DFT results

When TaRhNi2 (I-4m2) is calculated with r2SCAN, the ρ(300 K) is 17.5 μΩ·cm. We ran HSE06 on ε-Cu3Sn (Pmmn) (+1.6% biaxial strain in the (001) plane) and found that its density of states within about 0.2 eV of the Fermi energy is 0.195 states/eV per atom, its strain-induced change in total energy is 2.697 meV/atom and its average in-plane normal stress (+ tensile, − compressive) is 1.984 GPa. When RuNi3Si8 (Pm-3m) is calculated with GFN1-xTB (tight binding), the bulk modulus B is 110 GPa. We ran r2SCAN on CdAs2 (I4122) and found that its a is 8.051 Å, its lattice constant c is 4.712 Å, its D_calc is 5.704 g/cm^3, its mean nearest-neighbor separation is 2.537 Å and its average distance from Cd to its 4 nearest neighbors is 2.724 Å. As measured, it has a = 7.954, c = 4.678 Å and a density of 5.8 g/cm³ (directly measured). When VGe2 (I4/mmm) (+5.4% shear strain between [001] and [110]) is calculated with PBEsol (remark: without LO-TO splitting), the maximum zone-center phonon frequency (no LO-TO splitting) is 262 cm-1. We ran PBEsol on Sr5SSe4 (I4/mmm) and found that its static k value is 11.7. When HgTe (F-43m) (at 2 GPa) is calculated with WC, the mean atomic volume is 33.4 A^3/atom. When HgTe (F-43m) at ambient pressure is measured, the volume is 33.50 Å³/atom (diffraction). When InB2P2Sb (P3m1) is calculated with PBEsol+D3(BJ), the density of states within about 0.2 eV of the Fermi energy is 0.198 states/eV per atom. We ran PBEsol on Cs4Na4PoTe3 (I4mm) and found that its lowest ω_opt(Γ) (< 0 if imaginary) is 36.49 cm-1. When CdPbGeO4 (Pmc21) (+1.6% biaxial strain in the (100) plane, other dimensions held) is calculated with HSEsol+SOC, the strain-induced change in total energy is 4.262 meV/atom and the average in-plane normal stress (+ tensile, − compressive) is 3.035 GPa. We ran r²SCAN-L on Sc2SbAsO6 (R3m) ((10-10) in-plane biaxial strain of +1.6%) and found that its mean atomic volume is 15.0 A^3/atom. When YSc3Al2N6 (P2/m) is calculated with vdW-DF3-opt2, the formation energy per atom is -1.72 eV/atom.